{"compound": "Al3 N1 P2", "space_group": "P6₃mc, No. 186", "system": "P = 2.5 GPa", "method": "HSE06", "unit cell dimension a [Å]": 3.579, "c-axis lattice parameter [Å]": 17.75, "theoretical density [g/cm³]": 2.646, "mean distance to the closest neighbouring atom [Å]": 2.110, "distance from aluminum to the closest atom in its first coordination shell [Å]": 1.873, "longest Al bond length in the first coordination shell [Å]": 2.342}
{"compound": "HfGe2", "space_group": "Fddd", "system": "on the lattice of TiGe2", "method": "rev-vdW-DF2", "D(E) averaged from about 0.2 eV below to about 0.2 eV above EF [states/eV per atom]": 0.311}
{"compound": "Al4 Nb1 Ta3", "space_group": "Pm, No. 6", "method": "r2SCAN+rVV10", "formation energy from the elements [eV/atom]": -0.24}
{"compound": "BaCaLi2P2", "space_group": "P-3m1", "method": "WC", "computed minimum direct energy gap [eV]": 0.966}
{"compound": "BaSc2Ag3", "space_group": "P4/mmm", "method": "mBEEF", "D(E) averaged from about 0.2 eV below to about 0.2 eV above EF [states/eV per atom]": 0.711}
{"compound": "B2 N1 P1", "space_group": "P3m1, No. 156", "system": "P = 4 GPa", "method": "revM11", "computed minimum direct energy gap [eV]": 6.698}
{"compound": "Sn4PbS2Se3", "space_group": "Imm2", "method": "OFR2", "computed energy band gap [eV]": 0.00}
{"compound": "zabuyelite (dilithium carbonate)", "space_group": "C2/c, No. 15", "method": "CAM-B3LYP", "computed energy band gap [eV]": 10.58, "experiment": "optical gap = 7.5 eV (roughly, between 7.1 and 7.6 eV by the onset's assumed shape, at 295 K, by reflection electron energy loss spectroscopy)"}
{"compound": "Cu1 Pt1", "space_group": "P4/mmm, No. 123", "method": "PBEsol", "remark": "without LO-TO splitting", "ω_max(Γ) [cm^-1]": 241}
{"compound": "Ge5 Sn1", "space_group": "Imm2, No. 44", "system": "+3% equibiaxial strain in (010)", "method": "HSEsol", "remark": "doubtful", "computed minimum direct energy gap [eV]": 0.244}
{"compound": "Ag1 Rb1 S4 Y2", "space_group": "P-6m2, No. 187", "method": "DD-r2SCANH", "computed minimum direct energy gap [eV]": 4.127}
{"compound": "FeAu3", "space_group": "Pmmn", "system": "on the lattice of TaAu3", "method": "PET-OMat-S (machine-learned potential)", "lowest Γ-point phonon frequency excluding acoustic modes (imaginary reported as negative) [cm^-1]": 42.51}
{"compound": "SrZnSeO5", "space_group": "C2/c", "method": "PBEsol", "harmonic mean of the directional hole effective masses [m0]": 1.973}
{"compound": "aluminium oxide", "space_group": "R3m, No. 160", "system": "(0001)-plane biaxial strain: +3%, cell clamped out of plane", "method": "HSE06", "computed energy band gap [eV]": 5.39, "experiment": "unstrained Al2O3 (R-3c): band gap = 8.8 eV"}
{"compound": "Au4 Ca1 Sb1", "space_group": "F-43m, No. 216", "system": "constrained to the SrAu₄Sb lattice", "method": "PBEsol", "computed energy band gap [eV]": 0.00}
{"compound": "Bi1 In1 Se1 Sn1", "space_group": "P3m1, No. 156", "method": "PET-OMAD-S+D3(BJ) (machine-learned potential)", "remark": "without LO-TO splitting", "ω_max(Γ) [cm^-1]": 196}